Calculated properties

- CoNiW₂P₄ in P3̄m1, shear strain of +1.5% between the [0001] and [11̄00] directions: PBEsol+DMFT largest lasting moment of a d shell in the paramagnet 0.082 μB, largest instantaneous moment of a d shell 1.310 μB, mass enhancement of the quasiparticles 1.118
- cubic calcium fluoride, uniaxial strain ε = +0.5% along [111]: PBEsol mean electron effective mass 0.55 m_e
- D019 Fe₃Ga in P6₃/mmc, (0001) plane strained biaxially by +3%: GAM density of states within about 0.2 eV of the Fermi level 0.996 states/eV per atom, spin polarisation near the Fermi level -67.97 %, largest spin moment on one atom 2.777 μB; vs experiment: unstrained Fe3Ga (Fm-3m): ordered moment = 2.18 μB (for Fe, 298 K, site D)
- post-perovskite magnesium metagermanate in Cmcm: TM formation energy -2.18 eV/atom; vs experiment: MgGeO3 (phase not stated): formation enthalpy = -1208.3 kJ/mol (298 K)
- KTiF₂Cl₂ in P4/mmm: MACE-MPA-0 (machine-learned potential) bulk modulus 46 GPa
- tin monoxide in Pca2₁, uniaxial strain ε = +3% along [100]: SCAN+rVV10 hole mass (harmonic mean over directions) 0.846 m_e, median energy of the optical transitions 4.510 eV, energy relative to the unstrained cell 1.821 meV/atom, uniaxial stress, positive in tension 1.437 GPa
- BaCoC₂O₆ in R3̄m: PBEsol+SOC net magnetic moment 0.30 μB/atom
- cubic SrVO₃ in Pm3̄m, shear strain of +4.5% between the [110] and [001] directions: vdW-DF2 density of states within about 0.2 eV of the Fermi level 0.403 states/eV per atom, spin polarisation near the Fermi level 46.93 %, largest spin moment on one atom 0.772 μB, energy relative to the unstrained cell 8.607 meV/atom, shear stress 4.987 GPa
- Ga8N2AsP3Sb2 in C2: PBEsol volume 19.3 Å³/atom
- PtRh3Cu2Al10 in Amm2: PBEsol density of states within about 0.4 eV of the Fermi level 0.287 states/eV per atom
- Ta₈NiC₄S₈ in R3̄m, (0001) plane strained biaxially by +1%: r2SCAN (remark: doubtful) energy relative to the unstrained cell 3.066 meV/atom, mean in-plane stress, positive in tension 3.314 GPa
- C5H5BrNO4Re in P-1, at 1 GPa: HSE06+D3(BJ) volume 11.6 Å³/atom; vs experiment: C5H5BrNO4Re (P-1) at ambient pressure: volume = 12.58 Å³/atom (293 K, diffraction)